## inverse spinel dimagnesium titanate (space group Imma), neutral O vacancy (VO) (next to 3 Mg and 1 Ti), 28-atom cell
SCAN results
remark: doubtful: the moment doesn't fit the electron count, so bands are partly filled on this k-mesh
theoretical maximum gap around the Fermi energy: 2.144 eV
theoretical energy separation between the highest filled and lowest empty states: 0.000 eV

## tetragonal Zr3GeO8 (space group I-42m), neutral Ge-on-Zr antisite defect (GeZr) (8-fold site), 24-atom cell
PBEsol results
remark: doubtful
theoretical maximum gap around the Fermi energy: 1.800 eV

## triclinic BiSb3Se3Te3 (space group P1), neutral Te vacancy (VTe) (site 3 of 3), 30-atom cell
PBE+D3 results
theoretical maximum gap around the Fermi energy: 0.324 eV
theoretical energy separation between the highest filled and lowest empty states: 0.324 eV

## antifluorite Na2S (space group Fm-3m)
HSE06 results
theoretical maximum gap around the Fermi energy: 3.551 eV
theoretical energy separation between the highest filled and lowest empty states: 3.551 eV

## cubic ordered Sc0.25Al0.75N (space group Pm-3m)
HSE06 results
theoretical maximum gap around the Fermi energy: 3.466 eV
theoretical energy separation between the highest filled and lowest empty states: 3.466 eV

## t-lanthanum orthoniobate
HSE06@PBE results
theoretical maximum gap around the Fermi energy: 6.161 eV
theoretical energy separation between the highest filled and lowest empty states: 6.161 eV
experiment: LaNbO4 (C2/c): optical gap 4.35 eV (from a fit that allows for excitons, at an unstated temperature, by diffuse reflectance, on a powder)

## trigonal ordered In0.5Ga0.25Al0.25N (space group P3m1), substitutional Cd impurity at the Al site (CdAl), 1 in 4
HSEsol results
theoretical maximum gap around the Fermi energy: 1.496 eV
theoretical energy separation between the highest filled and lowest empty states: 0.000 eV

## HfZr3O8 (space group I-42m), neutral Hf-on-Zr antisite (site 2 of 2), 24-atom cell
HSE06@PBE results
theoretical maximum gap around the Fermi energy: 6.222 eV
theoretical energy separation between the highest filled and lowest empty states: 6.222 eV

## trigonal GeSi2 (space group P-3m1), substitutional Ga impurity at the Ge site (GaGe), under +1% of biaxial strain in the (0001) plane ({111} on the underlying cubic axes), 1 in 8
LDA results
theoretical maximum gap around the Fermi energy: 0.359 eV
theoretical energy separation between the highest filled and lowest empty states: 0.000 eV

## α-trisilicon tetranitride (space group P31c), neutral Si-on-N antisite defect (SiN) (site 4 of 4), 28-atom cell
HSE06@PBE results
theoretical maximum gap around the Fermi energy: 2.350 eV
theoretical energy separation between the highest filled and lowest empty states: 1.643 eV
total spin magnetic moment of the cell: 1 μ_B
largest atomic spin magnetic moment: 0.251 μ_B
experiment: undoped Si3N4 (P31c): optical gap 5.6 eV (powder, diffuse reflectance edge)

## monoclinic PbCdBr4 (space group P2/m)
HSE06@PBE results
theoretical maximum gap around the Fermi energy: 3.543 eV
theoretical energy separation between the highest filled and lowest empty states: 3.543 eV

## tetragonal calcium difluoride (CaF2) (space group I4/mmm), neutral interstitial H (H_{i}), under +1.5% of biaxial strain in the (001) plane, 24-atom cell
PBE0@PBE results
theoretical maximum gap around the Fermi energy: 5.816 eV
theoretical energy separation between the highest filled and lowest empty states: 5.816 eV
total spin magnetic moment of the cell: 1 μ_B
largest atomic spin magnetic moment: 0.258 μ_B
experiment: undoped CaF2 (Fm-3m): band gap 11.6 eV (band edge from absorption shoulder above the 11.2 eV exciton peak, VUV optical spectroscopy)

## monoclinic ordered Si0.5Ge0.5 (space group Cm), neutral Si vacancy (VSi) (site 5 of 5), 30-atom cell
r2SCAN results
theoretical maximum gap around the Fermi energy: 0.287 eV
theoretical energy separation between the highest filled and lowest empty states: 0.000 eV
experiment: Si0.5Ge0.5 (alloy, amorphous): optical gap 1.45 eV (film, hydrogenated a-Si,Ge:H, about 50 at.% Ge, glow discharge, Tauc plot)

## rhombohedral yttrium monoaluminate (YAlO3) (space group R32)
HSE06@PBE results
theoretical maximum gap around the Fermi energy: 5.987 eV
theoretical energy separation between the highest filled and lowest empty states: 5.987 eV

## monoclinic GaAl5N3P3 (space group Cm), substitutional Sc impurity at the Al site (ScAl) (site 1 of 5), 1 in 15
r2SCAN0 results
theoretical maximum gap around the Fermi energy: 1.954 eV
theoretical energy separation between the highest filled and lowest empty states: 1.954 eV

## Na3Cr3GeO8 (space group P2/m)
PBEsol results
theoretical maximum gap around the Fermi energy: 1.492 eV
theoretical energy separation between the highest filled and lowest empty states: 1.492 eV